Compound, Space group, Case, Method, Remark, Result, measured
wolframite-type ScNbO4, P2/c, "Ag substituting for Nb, 1 in 4", PBEsol, -, theoretical maximum bandgap in the neighbourhood of the Fermi energy 2.096 eV; theoretical electronic gap between occupied and empty levels 0.852 eV, "ScNbO4 (P2/c): optical gap = 4.8 eV (from a fit with excitons, not a Tauc plot, at room temperature, by diffuse reflectance, on a powder)"
monoclinic Sr2PtZn(100) slab, P21/m, 11.5 Å film, r²SCAN, -, mean distance to the closest neighbouring atom 2.852 Å; slab thickness between the outermost nuclei 9.561 Å; closest atom–atom distance 2.586 Å, -
orthorhombic ordered Ag2CdSi0.5Ge0.5S2Se2, Amm2, -, HSE06, -, theoretical E_gap 1.36 eV, -
monoclinic MgZrAu6, C2/m, "neutral gold-site vacancy (next to 8 Au, 2 Mg and 2 Zr), 32-atom cell", TM, -, D(E) averaged from about 0.4 eV below to about 0.4 eV above E_F 0.394 states/eV per atom, -
V2WNi, P4/mmm, -, BEEF-vdW, -, D(E) averaged from about 0.4 eV below to about 0.4 eV above E_F 1.211 states/eV per atom, -
monoclinic TaSnPt2Se8, Pm, -, HSE06+D3(BJ), doubtful: it includes the strain energy of another functional's geometry, E_f -0.49 eV atom⁻¹, -
orthorhombic ScNb2B4(010) slab, Immm, 8.4 Å film, r²SCAN, -, D(E) averaged from about 0.2 eV below to about 0.2 eV above E_F 0.602 states/eV per atom, -
trigonal YbAl2Ge2, P-3m1, "neutral ytterbium-site vacancy, 30-atom cell, from the pure elements", PET-OMat-S (machine-learned potential), doubtful: it relaxed to a cell whose proportions differ from the given one's by over 8%, defect formation enthalpy ΔH_f 1.87 eV, -
orthorhombic Ag3PTe4(100) slab, Pmn21, 4.3 Å film, HSE03, -, electron affinity (EA) 3.91 eV, -
tetragonal Rb2ZnGeSe4, I-42m, "phosphorus substituting for selenium, 1 in 16", r²SCAN, -, total magnetization of the cell 1 μ_B; largest on-site spin moment 0.442 μ_B, -
monoclinic Ga2Al4AsSb5, C2, -, HSE06, -, theoretical maximum bandgap in the neighbourhood of the Fermi energy 1.415 eV; theoretical electronic gap between occupied and empty levels 1.415 eV, -
tetragonal MnGaGe(001) slab, I4/mmm, 5.7 Å film, SevenNet-0 (machine-learned potential), -, specific surface energy 0.47 J/m^2, -
tetragonal Ba2Pd4AuGe3, P-4m2, "mercury substituting for gold, 1 in 4", HISS, -, D(E) averaged from about 0.4 eV below to about 0.4 eV above E_F 0.388 states/eV per atom, -
hexagonal ScPd6Sn2(10-10) slab, P-62m, 19.4 Å film, HSE06, -, theoretical E_gap 0.00 eV, -
cubic VAuNi4, F-43m, -, r²SCAN, -, unit-cell parameter a 6.590 Å; calculated density 11.21 g/cm3; mean distance to the closest neighbouring atom 2.458 Å; mean separation ⟨d⟩ between gold and its 16 closest neighbors 2.763 Å, -
rhombohedral LiIr2AgO6, R3, "neutral lithium-site vacancy, 40-atom cell, from the pure elements", PET-MAD-S 1.6 (machine-learned potential), -, defect formation enthalpy ΔH_f 3.70 eV, -
monoclinic Zr2NiS4(010) slab, Cm, 7.3 Å film, SG4, doubtful: it includes the strain energy of another functional's geometry, specific surface energy 0.94 J/m^2, -
rhombohedral Sb3Te2, R-3m, "selenium substituting for tellurium, 1 in 26", PBEsol, -, D(E) averaged from about 0.4 eV below to about 0.4 eV above E_F 0.500 states/eV per atom, -
Ta6Nb5, C2/m, -, PET-OMAD-S (machine-learned potential), without LO-TO splitting, highest phonon wavenumber at q = 0 (without LO–TO splitting) 190 cm⁻¹, -
face-centered cubic Au, -, -, PET-OMat-S (machine-learned potential), -, V/N 17.9 Å^3/atom, volume = 16.96 Å³/atom (diffraction)
monoclinic ordered Mg0.2Cd0.8Se0.4Te0.6, Cm, -, HSE06, -, theoretical maximum bandgap in the neighbourhood of the Fermi energy 1.598 eV; theoretical electronic gap between occupied and empty levels 1.598 eV, -
In4AlN3P2, R3m, -, BEEF-vdW, -, D(E) averaged from about 0.2 eV below to about 0.2 eV above E_F 0.070 states/eV per atom, -
orthorhombic Cs2PdS2(010) slab, Immm, 14.7 Å film, PBEsol, -, E_vac − E_VBM 3.71 eV, -
triclinic AgAu3C4N4S4, P1, -, r²SCAN, -, V/N 19.3 Å^3/atom, -